Simulation summary

1. SiPb in Ibam, on the lattice of SiSn: HSE06 (remark: doubtful) density of states N(E) averaged over approximately EF ± 0.2 eV 0.468 states/eV per atom
2. InAl3N3As in Pm, #6: PBEsol density of states N(E) averaged over approximately EF ± 0.2 eV 0.078 states/eV per atom
3. lanthanum rhodium nickel phosphide (LaRhNiP2) in I-4m2, #119: LDA density of states N(E) averaged over approximately EF ± 0.2 eV 0.741 states/eV per atom
4. Mg-Ti-Pt-Ir compound MgTiPtIr in F-43m, #216: r2SCAN density of states N(E) averaged over approximately EF ± 0.2 eV 0.635 states/eV per atom, ⟨vF⟩ 4.481 10⁵ m/s, ħω_p (directional average) 5.029 eV, orientationally averaged ρλ figure of merit 9.740 10⁻¹⁶ Ω m²
5. Ca-Sc-Zn compound CaScZn4 in Pmmm, #47, under biaxial strain of -2% in the (001) plane: r2SCAN density of states N(E) averaged over approximately EF ± 0.2 eV 0.491 states/eV per atom, elastic strain energy 6.534 meV/atom, average in-plane normal stress (+ tensile, − compressive) -2.858 GPa
6. Pt-Cu compound PtCu5 in P4/mmm, #123: r2SCAN density of states N(E) averaged over approximately EF ± 0.2 eV 0.320 states/eV per atom, ħω_p (directional average) 7.114 eV, intraband plasma frequency ωp (E ∥ ab) 7.145 eV, unscreened plasma frequency along c 7.053 eV, orientationally averaged ρλ figure of merit 8.614 10⁻¹⁶ Ω m², ρλ figure of merit for basal-plane transport 8.131 10⁻¹⁶ Ω m²
7. MgYScAl in F-43m: PBEsol density of states N(E) averaged over approximately EF ± 0.2 eV 0.638 states/eV per atom, ⟨vF⟩ 3.156 10⁵ m/s, Voigt–Reuss–Hill shear modulus 39.92 GPa, Young's modulus E in the Hill approximation 98.67 GPa, c11 86.00 GPa, c12 50.39 GPa
8. gallium tin selenide (GaSnSe3) in P-31m, #162, under biaxial strain of +0.75% in the (0001) plane: rVV10 density of states N(E) averaged over approximately EF ± 0.2 eV 0.114 states/eV per atom, elastic strain energy 1.082 meV/atom, average in-plane normal stress (+ tensile, − compressive) 0.824 GPa
9. RbZnBi in P-6m2: SCAN density of states N(E) averaged over approximately EF ± 0.2 eV 0.057 states/eV per atom
10. Ti-Pt-Cu compound TiPtCu2 in I4/mmm, #139: PBEsol density of states N(E) averaged over approximately EF ± 0.2 eV 0.670 states/eV per atom, ⟨vF⟩ 3.119 10⁵ m/s, Voigt–Reuss–Hill shear modulus 72.21 GPa, Young's modulus E in the Hill approximation 192.9 GPa, c11 265.0 GPa, c12 176.4 GPa
11. hexagonal Mn3Sn: PBEsol+SOC density of states N(E) averaged over approximately EF ± 0.2 eV 0.855 states/eV per atom, largest single-site spin moment (m_max) 3.201 Bohr magnetons, maximum absolute m_orb over all atomic sites 0.010 Bohr magnetons; vs experiment: ordered moment = 3 μB (hexagonal, AB-stacked breathing kagome, for Mn, neutron diffraction)
12. Mo3Ru in Immm: optPBE-vdW density of states N(E) averaged over approximately EF ± 0.2 eV 0.998 states/eV per atom, ⟨vF⟩ 4.086 10⁵ m/s
13. WNiCuAl in F-43m: HSE06 density of states N(E) averaged over approximately EF ± 0.2 eV 0.623 states/eV per atom, ⟨vF⟩ 4.643 10⁵ m/s
14. Ta-Rh compound Ta5Rh in P4/mmm, #123: r2SCAN+SOC density of states N(E) averaged over approximately EF ± 0.2 eV 0.789 states/eV per atom
15. manganese aluminum silicide (MnAlSi) in I4/mmm, #139, at the lattice parameters of MnGaSi: PBEsol+SOC density of states N(E) averaged over approximately EF ± 0.2 eV 0.658 states/eV per atom
16. Ta-Sn compound TaSn in I4/mmm, #139: LDA density of states N(E) averaged over approximately EF ± 0.2 eV 0.748 states/eV per atom, ⟨vF⟩ 3.985 10⁵ m/s
17. Zr3TaSi4 in Pm: r2SCAN-L density of states N(E) averaged over approximately EF ± 0.2 eV 0.408 states/eV per atom
18. TaNbGe2Si2 in Amm2, #38: r2SCAN density of states N(E) averaged over approximately EF ± 0.2 eV 0.280 states/eV per atom, ħω_p (directional average) 5.596 eV, orientationally averaged ρλ figure of merit 13.43 10⁻¹⁶ Ω m²
19. Ba-Zn-Ga compound BaZnGa in Imm2, #44: r2SCAN+D3(BJ)+SOC density of states N(E) averaged over approximately EF ± 0.2 eV 0.523 states/eV per atom
20. Ni2In-type Mg2Si: r2SCAN+rVV10 density of states N(E) averaged over approximately EF ± 0.2 eV 0.374 states/eV per atom
21. Mg-In-Cu compound MgInCu in P4/nmm, #129: r2SCAN+SOC (remark: doubtful) density of states N(E) averaged over approximately EF ± 0.2 eV 0.312 states/eV per atom
22. lanthanum nickel germanide (La2Ni3Ge) in P-6m2, #187, under biaxial strain of +1% in the (0001) plane: r2SCAN density of states N(E) averaged over approximately EF ± 0.2 eV 0.651 states/eV per atom, elastic strain energy 2.164 meV/atom, average in-plane normal stress (+ tensile, − compressive) 1.687 GPa
23. lanthanum yttrium germanide (LaYGe2) in Amm2, #38: HSE06 density of states N(E) averaged over approximately EF ± 0.2 eV 0.513 states/eV per atom, ⟨vF⟩ 4.474 10⁵ m/s
24. Cs-Sr-Pb-Bi compound Cs2SrPbBi2 in P-4m2, #115: PBEsol density of states N(E) averaged over approximately EF ± 0.2 eV 0.250 states/eV per atom, Voigt–Reuss–Hill shear modulus 5.02 GPa, Young's modulus E in the Hill approximation 13.62 GPa, c11 24.92 GPa, c12 10.34 GPa, c13 12.60 GPa
25. Cu2Tl2STe3 in C2: mBEEF density of states N(E) averaged over approximately EF ± 0.2 eV 0.091 states/eV per atom
26. epsilon-Ti2N in P42/mnm: MN15-L density of states N(E) averaged over approximately EF ± 0.2 eV 0.439 states/eV per atom
27. famatinite Cu3SbS4 in I-42m, +2.4% biaxial strain in the (100) plane: optB88-vdW density of states N(E) averaged over approximately EF ± 0.2 eV 0.388 states/eV per atom, elastic strain energy 5.018 meV/atom, average in-plane normal stress (+ tensile, − compressive) 1.534 GPa
28. Pd-Au-Zn compound PdAuZn in Cm, #8, under biaxial strain of -1.5% in the (001) plane: HSEsol density of states N(E) averaged over approximately EF ± 0.2 eV 0.189 states/eV per atom, elastic strain energy 5.169 meV/atom, average in-plane normal stress (+ tensile, − compressive) -3.640 GPa
29. Hf-Ti compound HfTi2 in P-62m, #189: HSE06 density of states N(E) averaged over approximately EF ± 0.2 eV 0.533 states/eV per atom
30. δ-WN in P-6m2: vdW-DF3-opt2 density of states N(E) averaged over approximately EF ± 0.2 eV 0.509 states/eV per atom, ⟨vF⟩ 7.158 10⁵ m/s
31. Ti-Ir-Ag-Cu compound TiIrAgCu in F-43m, #216, at the lattice parameters of TiIrPdCu: HSE06 density of states N(E) averaged over approximately EF ± 0.2 eV 0.502 states/eV per atom, ⟨vF⟩ 5.285 10⁵ m/s
32. Ca2HfZrP4 in P2/m: MS-PBEl density of states N(E) averaged over approximately EF ± 0.2 eV 0.109 states/eV per atom